DFT results

r2SCAN predicts that the (001) surface of Tl3Sc3Te2Se4 (C2/m) has a surface energy of 0.16 J/m².
r2SCAN+rVV10 gives MgP4Te (Pmn21) a bulk modulus of 32 GPa.
r2SCAN gives the Os4AlSi3(3-1-21) surface (R3) a surface energy of 2.60 J/m².
r2SCAN+rVV10 gives Te4Se (P3121) a shear modulus of 15 GPa and a Young's modulus of 37 GPa.
DD-RSH-CAM predicts that sillimanite (Al2SiO5) has a computed band gap of 9.55 eV. Experiment gives it a band gap of 9.1 eV (single crystal, XPS valence edge plus core-level electron energy loss onset).
DD-r2SCANH predicts that half-Heusler LiMgP (F-43m) has an excess of the least direct gap over the band gap by DD-r2SCANH of 1.31 eV.
r2SCAN gives the Si16BC14N(010) surface (P1) (remark: may be polar) a surface energy of 2.99 J/m².
r2SCAN predicts that Ca3Au4 (R-3) has a net moment of 0.00 μB per atom.
HSE06+D3 gives PtSe2 (R-3m) a computed least direct gap of 1.50 eV, a computed band gap with spin-orbit coupling of 0.93 eV, a density of 8.31 g/cm³ and an energy above competing phases of 98 meV/atom. Measurements on PtSe2 (1T, P-3m1) find a band gap of 0.62 eV (film, bilayer, scanning tunneling spectroscopy). Measurements on PtSe2 (P-3m1) find a density of 9.53 g/cm³.
an optimally tuned hybrid (PBE-based) predicts that chalcopyrite beryllium silicon nitride (I-42d) has a computed excess of the least direct gap over the band gap, by the optimally tuned hybrid of 0.00 eV, a tuned share of exact exchange at short range of 29.7 % and a spread of the Wannier function that it's tuned on of 1.21 Å².
r2SCAN predicts that SrCaScN2 (P3m1) has a shear modulus of 20 GPa and a Young's modulus of 53 GPa.
r2SCAN gives AgInGeTe4 (I-4) (temperature: 300) a lattice thermal conductivity in its best direction at 300 K by the Boltzmann equation in r2SCAN of 2.22 W/(m K), a mean lattice thermal conductivity with one isotope of each element at 300 K by the Boltzmann equation in r2SCAN of 1.84 W/(m K), a share of the heat-carrying phonons' scattering that is by four-phonon collisions at 300 K by the Boltzmann equation in r2SCAN of 17.1 %, a free path beyond which half of the heat is carried at 300 K by the Boltzmann equation in r2SCAN of 62.7 nm, a lattice thermal conductivity along a at 300 K by the Boltzmann equation in r2SCAN of 1.63 W/(m K) and a lattice thermal conductivity along b at 300 K by the Boltzmann equation in r2SCAN of 1.63 W/(m K).
r2SCAN gives MnFeNi2B4 (Pmm2) a density of 7.01 g/cm³, an energy above competing phases of 38 meV/atom, a cohesive energy of 5.53 eV/atom and a states at Fermi level of 0.31 per eV per atom.
HSE06 gives calcium orthostannate (Pbca) a computed least direct gap of 4.79 eV. When Ca2SnO4 (Pbam) is measured, the band gap is 5.05 eV.
r2SCAN gives RhSb3 (Im-3) a net moment of 0.00 μB per atom.
Boltzmann equation in PET-OMat, on a structure that the potential relaxed and DFT didn't gives BaFePtRhO6 (P312) (temperature: 300) a share of the lattice thermal conductivity that is tunnelling between modes at 300 K by the Boltzmann equation in a learned potential of 6.20 %, a share of the heat-carrying phonons' scattering that is by four-phonon collisions at 300 K by the Boltzmann equation in a learned potential of 5.2 %, a free path beyond which half of the heat is carried at 300 K by the Boltzmann equation in a learned potential of 8.2 nm, a lattice thermal conductivity along a at 300 K by the Boltzmann equation in a learned potential of 4.50 W/(m K), a lattice thermal conductivity along b at 300 K by the Boltzmann equation in a learned potential of 4.50 W/(m K) and a lattice thermal conductivity along c at 300 K by the Boltzmann equation in a learned potential of 1.23 W/(m K).